{"compound": "hexagonal YGaC3", "space_group": "P6/mmm, No. 191", "method": "r2SCAN", "volume per atom [Å^3/atom]": 13.4}
{"compound": "tetragonal TaGeAs", "space_group": "P4/nmm, No. 129", "method": "r2SCAN", "volume per atom [Å^3/atom]": 16.9}
{"compound": "BaIr4As12", "space_group": "Im-3", "method": "r2SCAN", "volume per atom [Å^3/atom]": 19.0}
{"compound": "orthorhombic HoZn3", "space_group": "Pnma, No. 62", "method": "r2SCAN", "volume per atom [Å^3/atom]": 17.7, "experiment": "volume 18.45 Å³/atom (diffraction)"}
{"compound": "orthorhombic TiNiGe", "space_group": "Pnma, No. 62", "method": "r2SCAN", "volume per atom [Å^3/atom]": 13.7}
{"compound": "cubic NbMo2Al", "space_group": "Fm-3m, No. 225", "method": "r2SCAN", "volume per atom [Å^3/atom]": 15.9}
{"compound": "CsYHgTe3", "space_group": "Cmcm", "method": "r²SCAN+rVV10", "volume per atom [Å^3/atom]": 36.6}
{"compound": "OsTe2", "space_group": "Pnnm", "method": "r²SCAN+rVV10", "volume per atom [Å^3/atom]": 23.0, "experiment": "OsTe2 (Pa-3): volume 21.81 Å³/atom (diffraction)"}
{"compound": "tetragonal LiTc2B2", "space_group": "P4/mbm, No. 127", "method": "PBEsol", "volume per atom [Å^3/atom]": 9.6}
{"compound": "rhombohedral Lu2OsCl2", "space_group": "R-3m, No. 166", "system": "spin-unpolarized", "method": "vdW-DF3-opt2", "volume per atom [Å^3/atom]": 21.9}
{"compound": "orthorhombic LiPa3S8", "space_group": "Amm2, No. 38", "method": "r²SCAN+rVV10", "volume per atom [Å^3/atom]": 25.7}
{"compound": "tetragonal Ag2CuTaTe4", "space_group": "P-42m, No. 111", "method": "r²SCAN+rVV10", "volume per atom [Å^3/atom]": 29.7}
{"compound": "tetragonal InPb", "space_group": "I41/amd, No. 141", "method": "r2SCAN", "volume per atom [Å^3/atom]": 29.0}
{"compound": "Lu3MnPd8Sn4", "space_group": "Pm-3m", "method": "r2SCAN", "volume per atom [Å^3/atom]": 18.0}
{"compound": "orthorhombic LiInGa", "space_group": "Cmcm, No. 63", "method": "r2SCAN", "volume per atom [Å^3/atom]": 19.2}
{"compound": "tetragonal Sc4Pt3", "space_group": "P4/mmm, No. 123", "method": "r2SCAN", "volume per atom [Å^3/atom]": 19.7}
{"compound": "monoclinic KHg2InO4", "space_group": "C2/m, No. 12", "method": "r2SCAN", "volume per atom [Å^3/atom]": 18.3}
{"compound": "LiGaSnS4", "space_group": "I-4", "method": "r²SCAN+rVV10", "volume per atom [Å^3/atom]": 22.6}
{"compound": "KZnScSe3", "space_group": "Cmcm", "method": "r²SCAN+rVV10", "volume per atom [Å^3/atom]": 24.8}
{"compound": "hexagonal Zr2ReTc3", "space_group": "P63/mmc, No. 194", "method": "r2SCAN", "volume per atom [Å^3/atom]": 17.1}
{"compound": "Nb2O5", "space_group": "C2", "method": "r²SCAN+rVV10", "volume per atom [Å^3/atom]": 11.0, "experiment": "Nb2O5 (C2/c): volume 11.91 Å³/atom (diffraction)"}
{"compound": "triclinic RbReO2Cl4", "space_group": "P1, No. 1", "method": "r²SCAN+rVV10", "volume per atom [Å^3/atom]": 23.4}
{"compound": "BaLaAu2Sb2", "space_group": "P-3m1", "method": "PBEsol", "volume per atom [Å^3/atom]": 28.1}
{"compound": "cubic LiMgHgCd", "space_group": "F-43m, No. 216", "method": "r2SCAN", "volume per atom [Å^3/atom]": 19.2}
{"compound": "cubic SrAgAu4", "space_group": "F-43m, No. 216", "method": "r2SCAN", "volume per atom [Å^3/atom]": 20.6}
{"compound": "hexagonal Ca5CuBi3", "space_group": "P63/mcm, No. 193", "method": "r²SCAN+rVV10", "volume per atom [Å^3/atom]": 28.9}
{"compound": "monoclinic CaRhH7", "space_group": "Cm, No. 8", "method": "r2SCAN", "volume per atom [Å^3/atom]": 9.4}
{"compound": "A15 Nb3Os", "space_group": "Pm-3n, No. 223", "method": "r2SCAN", "volume per atom [Å^3/atom]": 17.0, "experiment": "volume 16.93 Å³/atom (diffraction)"}
{"compound": "tetragonal La2RuH4", "space_group": "I4/mmm, No. 139", "method": "r2SCAN", "volume per atom [Å^3/atom]": 13.6}
{"compound": "tetragonal Cu2Th5P2O8", "space_group": "I4/mmm, No. 139", "method": "r2SCAN", "volume per atom [Å^3/atom]": 15.2}
{"compound": "tetragonal Cs2PdCl2F4", "space_group": "I4/mmm, No. 139", "method": "r2SCAN", "volume per atom [Å^3/atom]": 22.7}
{"compound": "rock-salt calcium selenide", "method": "r²SCAN+rVV10", "volume per atom [Å^3/atom]": 25.7}